{"compound": "BaCu2O2", "space_group": "I41/amd", "system": "Pb substituting for Cu, 1 in 12", "method": "hybrid DFT (HSE06)", "calculated ε(lowest unoccupied) − ε(highest occupied) [eV]": 0.000}
{"compound": "trigonal Al2 Ga1 P3", "space_group": "P3m1, #156", "system": "V_P⁰ defect (next to 3 Al and 1 Ga), 24-atom supercell", "method": "r2SCAN+D3(BJ)", "remark": "doubtful: the moment doesn't fit the electron count, so bands are partly filled on this k-mesh", "total magnetization of the cell [μ_B]": 0.889, "maximum local spin moment [μ_B]": 0.059}
{"compound": "monoclinic ordered Ga₀.₅Al₀.₅As₀.₂₅Sb₀.₇₅", "space_group": "Pm, #6", "method": "hybrid DFT (HSE06)", "calculated largest energy gap near the Fermi level [eV]": 1.070, "calculated ε(lowest unoccupied) − ε(highest occupied) [eV]": 1.070}
{"compound": "tetragonal ordered La₄As₂.₅P₀.₅", "space_group": "I4̄, #82", "system": "V_As⁰ defect (site 2 of 2), relative to the pure elements, supercell of 28 atoms", "method": "DFT (r2SCAN)", "energy of formation [eV]": 4.30}
{"compound": "triclinic Ga1 In3 La3 Zn8", "space_group": "P1̄, #2", "system": "middle dopant pair", "method": "r2SCAN+SOC", "density of states N(E) averaged over approximately EF ± 0.4 eV [states/eV per atom]": 0.388}
{"compound": "monoclinic In4 Pd1 Sr1", "space_group": "P2₁/m, #11", "system": "Ca_Sr defect, 1 of 4 replaced", "method": "DFT (r2SCAN)", "ΔE_sub [eV]": 0.16}
{"compound": "trigonal Hf3 N4 Sc2", "space_group": "P3̄m1, #164", "system": "Bi_Hf defect (3-fold site), 1 of 12 replaced", "method": "DFT (PBEsol)", "density of states N(E) averaged over approximately EF ± 0.4 eV [states/eV per atom]": 0.294}
{"compound": "Ti2Ru", "space_group": "P4/mmm", "system": "neutral Ti vacancy (13-fold site), 24-atom cell", "method": "DFT (r2SCAN)", "mean outward relaxation of the nearest neighbours around the defect [angstrom]": 0.016, "maximum host-atom displacement [angstrom]": 0.090}
{"compound": "MnO", "space_group": "P-62m", "method": "HSE03", "V/N [Å³/atom]": 12.1, "expt.": "MnO (Fm-3m): volume = 10.98 Å³/atom (diffraction)"}
{"compound": "FePd6Al", "space_group": "P4/mmm", "method": "SCAN+rVV10", "density of states N(E) averaged over approximately EF ± 0.4 eV [states/eV per atom]": 0.683, "DOS spin polarization near EF [%]": -18.22, "maximum local spin moment [μ_B]": 3.516}
{"compound": "NiTi", "space_group": "Pnma", "system": "(010) surface, 8.1 Å film", "method": "DFT (r2SCAN)", "mean NN distance [angstrom]": 2.405, "extent of the slab's atomic coordinates along the surface normal [angstrom]": 5.983, "minimum atomic pair distance r_min [angstrom]": 2.365}
{"compound": "tetragonal SrGa₂O₄ (strontium gallate)", "space_group": "I4̄2d, #122", "system": "V_O⁰ defect, 28-atom supercell", "method": "DD-r2SCANH", "calculated largest energy gap near the Fermi level [eV]": 4.511, "calculated ε(lowest unoccupied) − ε(highest occupied) [eV]": 4.511, "expt.": "undoped SrGa2O4 (phase not stated): optical gap = 4.7 eV (optical absorption)"}
{"compound": "orthorhombic CaPbO₃ (calcium metaplumbate)", "space_group": "Pnma, #62", "system": "(001) face, 5.7-Å-thick slab", "method": "hybrid DFT (HSE06)", "mean NN distance [angstrom]": 2.120, "extent of the slab's atomic coordinates along the surface normal [angstrom]": 4.559, "minimum atomic pair distance r_min [angstrom]": 2.021}
{"compound": "tetragonal As1 Cu1 Hf1 Si1", "space_group": "P4/nmm, #129", "method": "hybrid DFT (HSE06)", "remark": "doubtful: it includes the strain energy of another functional's geometry", "formation enthalpy [eV per atom]": -0.64}
{"compound": "ZrGe", "space_group": "Pnma", "system": "(001) surface, 13.4 Å film", "method": "HSEsol", "density of states N(E) averaged over approximately EF ± 0.2 eV [states/eV per atom]": 0.405}
{"compound": "orthorhombic Cs1 Mg1 Rb1 Sn1", "space_group": "Amm2, #38", "system": "Sb_Sn defect (site 1 of 2), 1 of 8 replaced", "method": "TM", "remark": "doubtful", "total magnetization of the cell [μ_B]": 0.254, "maximum local spin moment [μ_B]": 0.006}